When the point defect Li_In in wurtzite indium(III) arsenide (1 out of 18) is calculated with r2SCAN+rVV10, the substitution energy is 1.15 eV. When the (10-10) surface of Ti3Ni3Ge2Si in P-62m (21.3 Å film) is calculated with DFT-HSE06, the N(E) within ~0.2 eV of EF is 0.392 states/eV per atom. When the (110) face of Bi3SbS6 in Cmc21 (slab thickness = 8.5 Å) is calculated with WC (remark: doubtful: it includes the strain energy of another functional's geometry), the γ_surf is 0.19 J m-2. When Ga in Cmcm is calculated with DFT-HSE06, the computed energy gap is 0.00 eV. Experiment gives Ga (Cmce) a band gap of 0 eV (a metal, no gap). We ran DFT-r2SCAN on the point defect B_N in Nb2CN in Cmc21 (1 out of 8) and found that its substitution energy is 3.67 eV. When a (110)-cut slab of platinum silicide (about 8 Å thick, with aluminum in place of the outermost silicon) is calculated with DFT-r2SCAN, the computed energy gap is 0.00 eV. When Y3NpH8 in Pm-3m is calculated with DFT-PBEsol (remark: not the ground state), the magnetic moment is 0.33 Bohr magnetons per atom. When C substituting for B in Pt3B2 in R-3c (1 in 16) is calculated with MS0 (remark: doubtful: it includes the strain energy of another functional's geometry), the substitution energy is 3.26 eV. When the point defect Ge_Al in H6AlO4I in C2/c (1 out of 4) is calculated with mTASK, the total magnetic moment per cell is 0.995 Bohr magnetons and the maximum atom-resolved spin moment is 0.515 Bohr magnetons. When Mo2Ir3Pt3 in Pm is calculated with DFT-r2SCAN, the average bond length from Ir to its 12 closest atoms is 2.760 Å and the average bond length from Pt to its 12 closest atoms is 2.764 Å. When Co substituting for Ga in CaGaAlS4 in C2/c (1 in 6) is calculated with DFT-HSE06 (remark: doubtful), the computed widest gap in the density of states around EF is 1.693 eV. When the (100) face of SrPt2ZnGe in I-4m2 (slab thickness = 4.3 Å) is calculated with DFT-r2SCAN, the γ_surf is 1.03 J m-2. When the (100) face of barium thioaluminate in I422 (slab thickness = 7.7 Å) is calculated with BEEF-vdW, the ionization potential (IP) is 6.56 eV. We ran DFT-r2SCAN on Ta4CdRh11 in Amm2 (small pair separation) and found that its shortest Cd···Cd pair distance d_min is 2.785 Å. We ran DFT-HSE06 on the (001) surface of Rh6Zn5B in Immm (12.2 Å film) (remark: doubtful: it includes the strain energy of another functional's geometry) and found that its γ_surf is 1.66 J m-2. When the point defect Au_Cu in copper bismuthate in I4/mmm (1 out of 5) is calculated with r2SCAN+D3(BJ)-ATM, the substitution energy is 1.12 eV.